In the lab, unstrained Ca2SiO4 (P21/c) shows a volume of 12.32 Å³/atom (diffraction). When K2NiF4-type Ca2SiO4 [I4/mmm] (+0.8% uniaxial strain along [110]) is calculated with MACE-MPA-0+D3(BJ) (machine-learned potential), the cell volume per atom is 11 Å^3/atom.

When triclinic Al$_{4}$SeS$_{3}$H$_{4}$ [P1] is calculated with DFT (r2SCAN) (remark: doubtful: it includes the strain energy of another functional's geometry), the heat of formation is -0.7 eV atom⁻¹.

We ran rev-vdW-DF2 on cubic AuSnBi [F$\bar{4}$3m] and found that its theoretical energy gap is 0.0 eV.

We ran DFT (r2SCAN) on hexagonal Zr$_{2}$Se [P6$_{3}$/mmc] (biaxially strained by +1% in the (11$\bar{2}$0) plane) and found that its density of electronic states g(E) within roughly 0.2 eV on either side of the Fermi level is 0.514 states/eV per atom, its ΔE vs. the undeformed cell is 2.958 meV per atom and its ⟨σ$_{∥}$⟩ (tension positive) is 2.047 GPa.

We ran hybrid DFT (HSE06) on orthorhombic Si$_{2}$GeSn [Fmm2] (at a pressure of 1 GPa) and found that its theoretical smallest valence-to-conduction band gap at the same k-point is 0.737 eV.

When monoclinic KRbAuBr$_{3}$Cl [Pm] is calculated with DFT (LDA) (remark: doubtful: it includes the strain energy of another functional's geometry), the heat of formation is -1.3 eV atom⁻¹.

Experimentally, TiSe2 (P-3m1) has a volume of 21.80 Å³/atom (diffraction). When 1T-TiSe$_{2}$ is calculated with HSE06+D3(BJ), the cell volume per atom is 20 Å^3/atom.

We ran r²SCAN+rVV10 on tetragonal VNi$_{2}$Ag [P4/mmm] (remark: doubtful) and found that its mean magnitude of the group velocity on the Fermi surface is 3.045 10⁵ m/s.

We ran hybrid DFT (HSE06) on rhombohedral NaCaMgInBr$_{6}$ [R3] and found that its conduction-band effective mass is 0.75 m₀.

We ran MS1 on rhombohedral Mg$_{2}$Cd$_{3}$S$_{5}$ [R3m] (biaxially strained by +0.75% in the (0001) plane) and found that its theoretical energy gap is 2.2 eV.

We ran DFT (LDA) on trigonal Ba$_{2}$AgAu [P3m1] (remark: doubtful: it includes the strain energy of another functional's geometry) and found that its heat of formation is -0.2 eV atom⁻¹.

We ran DFT-PBEsol on rhombohedral TiInSeS [R3m] (lattice parameters set to ZrInSeS values) and found that its ρλ figure of merit for basal-plane transport is 13.97 10⁻¹⁶ Ω m² and its out-of-plane (c-axis) ρλ product is 58.37 10⁻¹⁶ Ω m².